DFT results

HSE gives Ga2InBP4 (R3m) a calculated E_gap of 0.8 eV.

DFT-LDA gives MnAgIn2Te4 (I-42m) (+3% biaxial strain in the (001) plane) a calculated E_gap of 0.0 eV.

HSE predicts that InPd3 (Pm-3m) (+1.2% biaxial strain parallel to (110)) has a calculated E_gap of 0.0 eV.

mBJ predicts that Cd2Cu2Cs2Se3S (Cm) (+1.5% axial strain in the [100] direction) has a calculated E_gap of 2.3 eV.

HSE predicts that ZnTiO3 (Pnma) has a calculated E_gap of 3.9 eV. In experiments on ZnTiO3 (R-3), the band gap is 3.06 eV.

GGA-PBEsol predicts that SrMnSb (P4/nmm) (at 4.5 GPa) has a calculated E_gap of 0.0 eV.

HSE gives Ga2GeTe (Pmn21) a calculated E_gap of 0.4 eV.

DSH gives Na3TeF (Pm-3m) (+1% biaxial strain in the (001) plane) a calculated E_gap of 3.8 eV.

GGA-PBEsol gives AlNi4Y2Ge3 (P-4m2) (+3% axial strain in the [100] direction) a calculated E_gap of 0.0 eV.

DD-RSH-CAM gives ScBiGa2O6 (P-3) a calculated E_gap of 4.5 eV.

MS1 gives Y6As2SbBi3 (C2/m) (-4.5% axial strain in the [100] direction) a calculated E_gap of 0.0 eV.

HSE predicts that Hg2Zn3SeTe4 (R3m) has a calculated E_gap of 0.7 eV.

HSE predicts that Ge3Si3C2 (Pmm2) (-3.6% axial strain in the [001] direction) has a calculated E_gap of 0.5 eV.

r2SCAN+D3(BJ) gives MoW2Se6 (P-6m2) (P = 0.5 GPa) a calculated E_gap of 1.1 eV.

HSE gives delafossite silver aluminium oxide (R-3m) (+1.5% axial strain in the [11-20] direction) a calculated E_gap of 2.9 eV. Experiment gives unstrained AgAlO2 (3-layer polytype, R-3m) a band gap of 3.2 eV (powder, diffuse reflectance).

HSE06+D3(BJ) gives CH7N7O4 (Pc) (-3% biaxial strain in the (001) plane, other dimensions held) (remark: doubtful: the cell isn't fully relaxed) a calculated E_gap of 3.8 eV.